Computed values

At the optB86b-vdW level, a sheet of ZrSnS2Se2 (Pm) (1 layer) (remark: doubtful) shows a vacuum work function of 6.15 eV.
According to r²SCAN, a monoclinic NiAg<sub>2</sub>Cu<sub>2</sub>Al<sub>5</sub>(010) slab (Cm, no. 8) (t<sub>film</sub> = 6.1 Å) has a vacuum work function of 4.66 eV.
At the GGA-PBE level, a (100)-oriented surface of orthorhombic manganese phosphide (MnP) (Pnma, no. 62) (t<sub>film</sub> = 7.7 Å) shows a calculated energy gap of 0.00 eV. In experiments on bulk MnP (Pnma), the band gap is 0 eV (a metal, no gap).
At the GGA-PBE level, a 4H-zinc sulfide(10-10) slab (t<sub>film</sub> = 13.3 Å) shows an ionization energy of 5.82 eV. Experimentally, ZnS (phase not stated) has an ionisation energy of 7.5 eV (photothreshold).
At the LDA level, a sheet of 1T-SnSe2 (P-3m1) (3 layers) shows a cleavage energy of 0.22 J/m^2.
According to GGA-PBEsol, a neutral phosphorus vacancy (site 4 of 4) in trigonal In<sub>2</sub>GaP<sub>2</sub>Sb (P3m1, no. 156) (supercell of 36 atoms) has an average outward displacement of the defect's nearest neighbors of -0.070 Å and a maximum atomic displacement in the host lattice of 0.843 Å.
According to GGA-PBE, an orthorhombic W<sub>2</sub>Mo(110) slab (Cmme, no. 67) (t<sub>film</sub> = 6.4 Å) (remark: doubtful: it includes the strain energy of another functional's geometry) has a surface formation energy of 3.40 J/m^2.
At the HSE06@PBE level, Sb substituting for As (site 1 of 5) in Ga2Al4PAs5 (Cm) (1 in 15) shows a calculated widest gap in the density of states around E<sub>F</sub> of 1.734 eV and a calculated HOMO-LUMO energy gap ΔE<sub>HL</sub> of 1.734 eV.